{"compound": "Ga4As3Bi", "space_group": "Pmm2", "system": "+1.5% (001) biaxial strain", "method": "PBEsol", "density of states within about 0.2 eV of the Fermi level [states/eV per atom]": 0.018, "energy relative to the unstrained cell [meV/atom]": 2.992, "mean in-plane stress, positive in tension [GPa]": 1.357}
{"compound": "Na5PF2", "space_group": "P4/mmm", "system": "at 9 GPa", "method": "r²SCAN+D3(BJ)", "remark": "doubtful", "density of states within about 0.2 eV of the Fermi level [states/eV per atom]": 0.073}
{"compound": "Mn3Ga", "space_group": "Pm-3n", "method": "PBE", "density of states within about 0.2 eV of the Fermi level [states/eV per atom]": 1.394, "spin polarisation near the Fermi level [%]": 30.13, "largest spin moment on one atom [μB]": 0.273, "measured": "Mn3Ga (I4/mmm): ordered moment 3 μB (powder, for Mn, neutron diffraction)"}
{"compound": "MnFeCo6", "space_group": "Fm-3m", "method": "PBEsol", "density of states within about 0.2 eV of the Fermi level [states/eV per atom]": 1.512, "spin polarisation near the Fermi level [%]": -22.64, "largest spin moment on one atom [μB]": 2.574}
{"compound": "Ni3Sn4", "space_group": "C2/m", "system": "+1% biaxial strain in the (001) plane", "method": "PBE", "density of states within about 0.2 eV of the Fermi level [states/eV per atom]": 0.453, "energy relative to the unstrained cell [meV/atom]": 1.662, "mean in-plane stress, positive in tension [GPa]": 1.524}
{"compound": "AuMg3", "space_group": "P-6m2", "method": "PBEsol", "density of states within about 0.2 eV of the Fermi level [states/eV per atom]": 0.347, "mean Fermi velocity [10⁵ m/s]": 8.699}
{"compound": "Ti3Ir3GeSi2", "space_group": "P-62m", "system": "at 12 GPa", "method": "LDA", "density of states within about 0.2 eV of the Fermi level [states/eV per atom]": 0.672}
{"compound": "GePb3C3Sn", "space_group": "Pmm2", "system": "-2.25% strain along [100], no Poisson relaxation", "method": "PBEsol", "density of states within about 0.2 eV of the Fermi level [states/eV per atom]": 0.197}
{"compound": "In5N4As", "space_group": "Imm2", "method": "PBEsol", "density of states within about 0.2 eV of the Fermi level [states/eV per atom]": 0.099}
{"compound": "HfLiTeSe", "space_group": "R3m", "system": "at 8 GPa", "method": "PBE", "density of states within about 0.2 eV of the Fermi level [states/eV per atom]": 0.386, "mean Fermi velocity [10⁵ m/s]": 5.485}
{"compound": "B2 ruthenium monosilicide", "system": "using the RuAl cell parameters", "method": "r2SCAN", "density of states within about 0.2 eV of the Fermi level [states/eV per atom]": 0.128}
{"compound": "CoNi3Si4", "space_group": "R3", "system": "[0001]–[11-20] shear strain: +6.75%", "method": "r2SCAN", "density of states within about 0.2 eV of the Fermi level [states/eV per atom]": 0.281}
{"compound": "MnCoNi6", "space_group": "P4/mmm", "method": "WC", "density of states within about 0.2 eV of the Fermi level [states/eV per atom]": 1.141, "spin polarisation near the Fermi level [%]": -65.94, "largest spin moment on one atom [μB]": 3.283}
{"compound": "selenium", "space_group": "Pmc21", "system": "at 4.5 GPa", "method": "r2SCAN", "density of states within about 0.2 eV of the Fermi level [states/eV per atom]": 0.428, "mean Fermi velocity [10⁵ m/s]": 12.52}
{"compound": "LaCo2Ge2", "space_group": "I4/mmm", "method": "SCAN", "density of states within about 0.2 eV of the Fermi level [states/eV per atom]": 0.610}
{"compound": "NiPtAsI", "space_group": "P3m1", "system": "at 8 GPa", "method": "r2SCAN", "density of states within about 0.2 eV of the Fermi level [states/eV per atom]": 0.440, "mean Fermi velocity [10⁵ m/s]": 4.455}